First-principles data

GeSi2O6 in C222, +2.25% biaxial strain in the (001) plane by rigid-ion Morse (force field) → volume 15.1 Å³ per atom
NbO2 in No. 12 by MACE-MPA-0 (machine-learned potential) → volume 14.0 Å³ per atom [expt.: NbO2 (I41/a): volume = 11.69 Å³/atom (diffraction)]
rock-salt GeSe in Fm-3m by optB88-vdW → volume 23.7 Å³ per atom [expt.: GeSe (Pnma): volume = 22.57 Å³/atom (diffraction)]
SrPbO3 in No. 74 by PBE → volume 15.5 Å³ per atom [expt.: SrPbO3 (Pnma): volume = 14.54 Å³/atom (diffraction)]
BaSrCuO3 in No. 44, +2% biaxial strain parallel to (001) by PBE → volume 16.9 Å³ per atom
SnGeSi6 in No. 8 by PBE → volume 22.6 Å³ per atom
SnC7 in No. 215 by PET-OMAD-S+D3(BJ) (machine-learned potential) → volume 7.9 Å³ per atom
MgZnO2 in No. 26, +2% [100] uniaxial strain by rigid-ion Morse (force field) → volume 11.9 Å³ per atom
BiVC2 in No. 160 by PBE+D3(BJ) → volume 16.5 Å³ per atom
HfTi3O8 in No. 12 by PET-MAD-S 1.6 (machine-learned potential) → volume 10.9 Å³ per atom
Nb2AsP in No. 44, -1% biaxial strain parallel to (100) by PBEsol → volume 16.1 Å³ per atom
TaWCN in Cm, +3% uniaxial strain along [010] by SevenNet-0 (machine-learned potential) → volume 11.1 Å³ per atom
ZrO2 in P42/nmc by LDA → volume 10.9 Å³ per atom [expt.: volume = 11.16 Å³/atom (diffraction)]
Ti2Si3C5 in No. 160, +1.6% [1-100] uniaxial strain by r²SCAN → volume 11.5 Å³ per atom
K2Be2AsSb in No. 187 by PBE+D3(BJ) → volume 24.4 Å³ per atom
BiAlPAs in P3m1 by PBEsol → volume 27.3 Å³ per atom